Task: estimate the DFT-r2SCAN result for K2SnSeTe (P21/m) (+2.25% uniaxial strain along [010], other dimensions held).
Answer: theoretical lowest direct band-gap energy E_dir 1.311 eV

Task: estimate the DFT-r2SCAN result for orthorhombic W2VHfN2 (Amm2, no. 38).
Answer: volume per atom 12.6 Å3/atom

Task: estimate the DFT-r2SCAN result for monoclinic ordered Cu2SnSe0.5S0.5Te2 (Cm, no. 8) (on the lattice of Cu4Ge2SeSTe4).
Answer: DOS within ~0.4 eV of E_F 0.188 states/eV per atom

Q: What does DFT-r2SCAN give for rhombohedral Ni9ScMg2 (R-3m, no. 166) (+2% biaxial strain in the (0001) plane)?
A: The DOS within ~0.4 eV of E_F is 0.909 states/eV per atom, the spin polarisation near the Fermi level is -40.69 %, the largest on-site spin moment is 0.400 μ_B, the total energy per atom referenced to zero strain is 8.897 meV per atom and the average in-plane normal stress (+ tensile, − compressive) is 5.561 GPa.

Task: estimate the DFT (LDA) result for monoclinic NbInS3 (P21/m, no. 11) (-0.5% biaxial strain in the (100) plane).
Answer: theoretical electronic band gap 0.00 eV

Task: estimate the r²SCAN+D3(BJ) result for monoclinic SO3 (P21/c, no. 14) (+1% uniaxial strain along [001]).
Answer: volume per atom 12.7 Å3/atom
In the lab, unstrained SO3 (P21/c) shows a volume of 13.78 Å³/atom (diffraction).

Q: What does DFT-r2SCAN give for tetragonal Au7Fe (I4/mmm, no. 139)?
A: The DOS within ~0.4 eV of E_F is 0.540 states/eV per atom and the largest on-site spin moment is 3.310 μ_B.

Q: What does HSE06+D3(BJ) give for triclinic C16H10HgN4O2 (P-1, no. 2) (at 2 GPa)?
A: The theoretical lowest direct band-gap energy E_dir is 2.424 eV and the reciprocal of the direction-averaged inverse hole effective mass is 1.399 mₑ.

Q: What does MACE-MPA-0 (machine-learned potential) give for hexagonal PtAlCu10 (P-62m, no. 189)?
A: The volume per atom is 12.5 Å3/atom.

Q: What does DFT-PBEsol give for orthorhombic Al2MnGe (Cmcm, no. 63) (-1.5% biaxial strain in the (010) plane)?
A: The total magnetic moment per atom is 0.15 μB per atom.

Q: What does DFT-HSE06 give for monoclinic Zr2Y2O7 (C2/m, no. 12)?
A: The volume per atom is 16.3 Å3/atom.

Task: estimate the r²SCAN+rVV10 result for B2 AuTi (Pm-3m, no. 221) (at 2.5 GPa).
Answer: theoretical electronic band gap 0.00 eV

Task: estimate the SG4 result for monoclinic Zn2Pd (C2/m, no. 12).
Answer: theoretical electronic band gap 0.00 eV

Task: estimate the DFT-PBEsol result for CoCu4In3 (P3m1).
Answer: DOS within ~0.2 eV of E_F 0.565 states/eV per atom, spin polarisation near the Fermi level -43.35 % and largest on-site spin moment 1.712 μ_B

Q: What does DFT-PBEsol give for Pt2Ir3Al5 (P4/mmm)?
A: The DOS within ~0.2 eV of E_F is 0.217 states/eV per atom.

Q: What does DFT-r2SCAN give for Pt3Ni2 (P-1) (spins ferromagnetic)?
A: The total magnetic moment per atom is 0.57 μB per atom.

Q: What does r²SCAN+D3(BJ) give for orthorhombic ReMo3S6Te2 (Imm2, no. 44) (-1.5% biaxial strain in the (010) plane)?
A: The unit-cell parameter a is 3.179 Å, the lattice constant b is 26.13 Å, the length of lattice vector c is 5.535 Å, the crystal density is 6.657 g/cm^3, the average nearest-neighbor distance is 2.446 Å and the minimum distance from Re to its nearest neighbors is 2.402 Å.

Task: estimate the MVS result for Cd4HgO5 (C2/m).
Answer: DOS within ~0.2 eV of E_F 0.197 states/eV per atom

Task: estimate the DFT-r2SCAN result for tetragonal CdAg4Au4 (I4/mmm, no. 139).
Answer: volume per atom 17.6 Å3/atom

Q: What does DFT (LDA) give for tetragonal In5Ag (I4/mcm, no. 140) (remark: doubtful)?
A: The DOS within ~0.4 eV of E_F is 0.391 states/eV per atom.

Task: estimate the QSGW result for COTe (R3m).
Answer: theoretical electronic band gap 6.28 eV

Q: What does PBEsol+DMFT give for hexagonal Fe6BGe2 (P-62m, no. 189)?
A: The maximum dynamically screened moment of a d shell in the paramagnetic state is 1.609 μ_B, the largest instantaneous d-shell magnetic moment is 2.192 μ_B and the mass enhancement factor is 3.735.

Task: estimate the DFT-HSE06 result for monoclinic Mn7Pd3 (C2/m, no. 12).
Answer: theoretical electronic band gap 0.00 eV

Task: estimate the DFT-HSE06 result for FeSeO (P21/c) (+1.2% biaxial strain in the (100) plane).
Answer: total energy per atom referenced to zero strain 3.472 meV per atom and average in-plane normal stress (+ tensile, − compressive) 3.853 GPa

Q: What does DFT-PBEsol give for hawleyite (CdS) (remark: doubtful)?
A: The ⟨ε_∞⟩ is 6.479 and the static refractive index n(0) averaged over directions is 2.546.
As measured, it has an electronic permittivity of 5.27 (zincblende) and a refractive index of 2.5 (hawleyite, at 589 nm).

Q: What does DFT-PBEsol give for hexagonal AlB2N3 (P63mc, no. 186)?
A: The strong-absorption onset (α = 10 μm⁻¹) is 5.221 eV, the reflectivity R(λ = 589 nm) is 15.28 %, the index of refraction at 589 nm is 2.284, the optical constant k at λ = 589 nm is 0.000, the index of refraction at 193 nm is 2.887 and the optical constant k at λ = 193 nm is 0.799.

Q: What does PET-OMat-S (machine-learned potential) give for tetragonal AlFe3Mn2 (P4/mmm, no. 123)?
A: The volume per atom is 11.3 Å3/atom.

Task: estimate the vdW-DF result for tetragonal AlCuCoRu (P4mm, no. 99) (remark: doubtful: it includes the strain energy of another functional's geometry).
Answer: formation energy from the elements -0.02 eV per atom

Q: What does MACE-MPA-0 (machine-learned potential) give for monoclinic ordered ZnIn0.5Al1.5O4 (Cm, no. 8)?
A: The bulk modulus B_0 is 177 GPa.

Q: What does HSE03 give for triclinic C11H7AuIN (P-1, no. 2) (at 4 GPa)?
A: The theoretical lowest direct band-gap energy E_dir is 2.821 eV.

Q: What does r²SCAN+D3(BJ) give for triclinic C3H3N3S3 (P-1, no. 2) (at 1 GPa)?
A: The lowest zone-centre optic mode frequency (negative when imaginary) is 24.45 cm-1.

Q: What does DFT-HSE06 give for orthorhombic CuTiSc (Cmmm, no. 65) (remark: doubtful)?
A: The volume per atom is 17.6 Å3/atom.